DFT results

- Pt₂ZrSe₆ (P-3m1): HSE06 computed energy band gap 0.49 eV
- AuBr₂Cl (Pnnm): r²SCAN+rVV10 computed energy band gap 0.79 eV
- 1T-PtS2 (P-3m1): HSE06 computed energy band gap 1.23 eV [lab value: band gap 0.95 eV (layer-type structure)]
- half-Heusler LiMgSb: HSE06 computed energy band gap 1.45 eV
- Cs₂CrSnCl₆ (I4/mmm): HSE06 computed energy band gap 1.63 eV
- CaY₂Co₂ (R-3m): r2SCAN computed energy band gap 0.00 eV
- Y₂MgCBr₄ (P-3m1): rev-vdW-DF2 computed energy band gap 0.89 eV
- Zn₂In(BO₃)Br₂ (R3): HSE06 computed energy band gap 3.78 eV
- NaZnP (Pnma): HSE06+D3 computed energy band gap 2.00 eV
- LiSrCo₄P₄ (P4/mmm): r2SCAN computed energy band gap 0.00 eV
- PbF2 (Fm-3m), start: r²SCAN: GW (G₀W₀@r²SCAN) computed energy band gap 7.14 eV [lab value: band gap 5.84 eV (298 K, reflectance)]
- K₂(BF₄)F (P2₁/c): HSE06 computed energy band gap 8.28 eV
- SrMoO4 (I41/amd): HSE06 computed energy band gap 5.42 eV
- thallium formate (Cmcm): HSE06 computed energy band gap 4.12 eV
- NHF₆ (P3m1): HSE06 computed energy band gap 5.17 eV
- KBa₃SrBi₃ (P6₃22): HSE06 computed energy band gap 0.00 eV
- LiTlSe₂ (I-4m2): r²SCAN+rVV10 computed energy band gap 0.61 eV
- CaBiO₂Br (Cmcm): HSE06 computed energy band gap 4.36 eV
- ordered Cs₀.₅Na₀.₅BeCl₃ (C2/c): HSE06 computed energy band gap 7.05 eV
- RbAuO₂ (Cmcm): DD-r²SCANH with spin-orbit coupling computed energy band gap 4.96 eV
- LiLa₂TaO₆ (R-3): HSE06 computed energy band gap 5.78 eV
- Li₂TeCl₆ (P-31m): HSE06 computed energy band gap 3.49 eV
- lithium cadmium borate (P-6): HSE06 computed energy band gap 3.93 eV
- chalcopyrite ZnSiP2 (I-42d): HSE06 computed energy band gap 1.98 eV [lab value: band gap 2.2 eV (approximate value)]